DFT results

Compound; Symmetry; System; Theory; Remark; Result; observed
C1 Li2 N2; #139; at p = 6 GPa; PW91; -; hole mass (harmonic mean over directions) 1.057 m_e; -
fluorite-type PtGa2; -; using the PtAl2 cell parameters; DFT-PBEsol; -; "density of states within about 0.2 eV of the Fermi level 0.370 states/eV per atom; mean Fermi velocity 10.81 10⁵ m/s"; -
TlSbTe2; R-3m; -; DFT (LDA); -; volume 31.2 Å³/atom; volume = 32.93 Å³/atom (diffraction)
CsCl-type CsBr; -; at p = 4 GPa; DFT-PBEsol; -; bulk modulus 35 GPa; CsBr (cubic, Pm-3m) at ambient pressure: bulk modulus = 16 GPa (293 K, polycrystalline average calculated from single-crystal elastic data)
wurtzite AlN; P63mc; -0.75% biaxial strain in the (0001) plane; HSE06@PBE; -; calculated smallest direct gap 5.704 eV; unstrained AlN (2H, P63mc): band gap = 6.2 eV (300 K)
Ba1 Pb1 Se2; #123; -; DFT-PBE; -; volume 33.6 Å³/atom; -
LiZnP; F-43m; -1.5% uniaxial strain along [001]; rev-vdW-DF2; -; "energy relative to the unstrained cell 1.253 meV/atom; uniaxial stress, positive in tension -1.665 GPa"; -
N3 V1 Zr2; #139; -; DFT-PBEsol; not the ground state; bulk modulus 249 GPa; -
Al2 As3 B1; #156; -; PBEsol+D3(BJ); -; volume 19.3 Å³/atom; -
AlB2-type TaB2; -; -; PET-OMAD-S (machine-learned potential); without LO-TO splitting; highest zone-center phonon 777 cm-1; -
cubic BAs; #216; (001) biaxial strain, ε = -3%; revPBE; -; electron effective mass 0.29 m_e; -
Cd1 Cl4 Tl2; #139; -; vdW-DF2; -; "elastic constant C33 41.76 GPa; elastic constant C44 2.29 GPa; Poisson's ratio (Hill average) 0.384"; -
ordered KMgSb0.75P0.25; #107; -; PET-OMAD-S (machine-learned potential); -; "transverse speed of sound in a polycrystal 2.213 km/s; elastic Debye temperature 235.9 K"; -
zinc-blende ZnS; -; at p = 10 GPa; LDA+U; -; calculated band gap 2.79 eV; ZnS (F-43m) at ambient pressure: band gap = 3.7 eV (295 K, optical transmission)
ordered Ge0.5Si0.5C; #160; (0001) biaxial strain, ε = +1.6%; DFT-PBEsol; -; "hole mass (harmonic mean over directions) 0.376 m_e; shear modulus (Hill average) 143.4 GPa; Young's modulus (Hill average) 331.8 GPa; elastic constant C11 383.9 GPa; elastic constant C12 53.15 GPa"; -
ordered ZnSe0.5Te0.5; #115; (001) in-plane biaxial strain of -3.6%, no out-of-plane cell relaxation; DFT-PBEsol; -; "energy relative to the unstrained cell 30.64 meV/atom; mean in-plane stress, positive in tension -5.369 GPa"; -